DFT results

MACE-MPA-0 (machine-learned potential) run on Ta3CN2 in Imm2, #44, +3% (001) biaxial strain finished: volume = 11.9 Å³ per atom
WC run on SrMg in Pm-3m, #221 finished: density of states within about 0.2 eV of the Fermi energy = 0.903 states/eV per atom, mean Fermi speed = 4.664 10⁵ m/s
rVV10 run on GaB3N2P2 in Pmm2, #25 finished: density = 2.838 g/cc, mean nearest-neighbour (NN) spacing = 1.621 Å, unit cell dimension a = 3.075 Å, b-axis lattice constant = 6.802 Å, length of lattice vector c = 5.374 Å, first-shell ⟨d⟩ at the P site = 1.888 Å
PBE run on TlCu7O4 in P2/m, #10 finished: volume = 15.1 Å³ per atom
LDA run on InGaNSb in P3m1, #156, +1% (0001) biaxial strain finished: density of states within about 0.2 eV of the Fermi energy = 0.206 states/eV per atom
r2SCAN run on CoCuAl5 in Cm, +2.4% uniaxial strain along [010], other dimensions held finished: density of states within about 0.2 eV of the Fermi energy = 0.337 states/eV per atom, strain energy E_s = 6.096 meV atom⁻¹, σ (uniaxial, tension positive) = 5.643 GPa
PET-OMat-S+D3(BJ) (machine-learned potential) run on BaSrTi2O6 in R3m, #160, -2% (0001) biaxial strain finished: volume = 12.2 Å³ per atom
PBE run on PTeBiSe2, 2D form finished: mean nearest-neighbour (NN) spacing = 2.613 Å, geometric thickness (center to center of the outermost atoms) = 5.718 Å, unit cell dimension a = 3.969 Å, b-axis lattice constant = 10.36 Å, first-shell ⟨d⟩ at the Bi site = 2.956 Å
PBE run on In2SeS, sheet, +2% biaxial strain in its plane (remark: doubtful) finished: EA = 4.91 eV
PBEsol run on Pb2ZrNbO6 in P4mm finished: density = 8.284 g/cc, mean nearest-neighbour (NN) spacing = 2.111 Å, unit cell dimension a = 4.094 Å, length of lattice vector c = 8.307 Å, average Nb-site bond length (6 nearest neighbors) = 2.039 Å
r2SCAN run on Sc2In2GaN5 in Cm, #8, applied [100]–[010] shear of +1.5% finished: mean nearest-neighbour (NN) spacing = 2.198 Å, smallest first-neighbour distance of scandium = 2.190 Å, maximum distance from Sc to its first-shell neighbors = 2.350 Å
PBEsol run on ZnGeO3 ilmenite, at 1.5 gigapascals finished: volume = 9.8 Å³ per atom
MACE-MPA-0 (machine-learned potential) run on PbZnTe2 in R-3m, #166 (remark: without LO-TO splitting) finished: highest phonon wavenumber at q = 0 (without LO–TO splitting) = 112 cm^-1
LDA run on Co2Ni2TiGe in P3m1, #156, at 5 gigapascals finished: density of states within about 0.2 eV of the Fermi energy = 0.702 states/eV per atom
r2SCAN run on β-FeB in Pnma, +2% biaxial strain in the (001) plane, other dimensions held finished: magnetic moment per atom = 1.03 Bohr magnetons per atom [measured: unstrained FeB (Pnma): saturation moment per atom = 0.56 μB (extrapolated to 0 K)]
PBE run on GaSb2 in Pa-3, #205 finished: volume = 27.1 Å³ per atom
PET-OMAD-S (machine-learned potential) run on Hf3Si5C8 in P-4 finished: bulk modulus B = 183 GPa
r²SCAN+D3(BJ) run on TlGaS2 in P-6m2 finished: density = 5.749 g/cc, mean nearest-neighbour (NN) spacing = 2.467 Å, unit cell dimension a = 3.757 Å, length of lattice vector c = 15.98 Å, average Tl-site bond length (4 nearest neighbors) = 2.618 Å [measured: TlGaS2 (C2/c): density = 5.72 g/cm³ (single crystal, 293 K)]
PBE run on Sr3CaF8 in Pm-3m finished: static dielectric constant = 8.4
r2SCAN run on Co2NiAg in R3m, #160 finished: magnetic moment per atom = 1.06 Bohr magnetons per atom
LDA run on Ga4PAs2Sb in P3m1, #156 finished: volume = 22.9 Å³ per atom
Stillinger-Weber (force field) run on wurtzite CdTe, -0.5% (0001) biaxial strain (remark: without LO-TO splitting) finished: highest phonon wavenumber at q = 0 (without LO–TO splitting) = 205 cm^-1 [measured: unstrained CdTe (F-43m): highest zone-centre phonon = 141 cm⁻¹ (Raman scattering)]
HSE06@PBE run on Li2S in Fm-3m, #225, lattice parameters set to Li2Se values finished: theoretical band gap = 4.36 eV
PBEsol run on LaYAl2Se6 in R32, #155 (remark: without LO-TO splitting) finished: highest phonon wavenumber at q = 0 (without LO–TO splitting) = 314 cm^-1
r²SCAN+rVV10 run on PbSO4 in Pmn21, #31 (remark: doubtful) finished: m_e* = 1.18 m₀
HSE06@PBE run on LaYAl2O6 in I-42m, #121 finished: theoretical band gap = 5.43 eV
PBE run on Mo4Cr4CN7 in P3m1, #156, +2.4% biaxial (0001) strain at constant perpendicular cell length (remark: doubtful) finished: density of states within about 0.4 eV of the Fermi energy = 0.636 states/eV per atom, strain energy E_s = 23.89 meV atom⁻¹, average in-plane stress (tensile positive) = 16.44 GPa
PBE run on Sb in Pm-3m, #221 finished: bulk modulus B = 55 GPa [measured: Sb (R-3m): bulk modulus = 40.43 GPa (298 K, isothermal)]
LDA run on Li2SnMoO6 in R-3, #148, -4.5% (0001) biaxial strain finished: strain energy E_s = 33.81 meV atom⁻¹, average in-plane stress (tensile positive) = -12.08 GPa
GFN1-xTB (tight binding) run on Al4P2AsSb in Cm finished: volume = 22.2 Å³ per atom
AM05 run on Au4InAg in R3, #146 finished: density of states within about 0.2 eV of the Fermi energy = 0.296 states/eV per atom
GFN1-xTB (tight binding) run on Mo6PbSe4S4 in P-1, #2, -0.5% (001) biaxial strain finished: theoretical band gap = 0.00 eV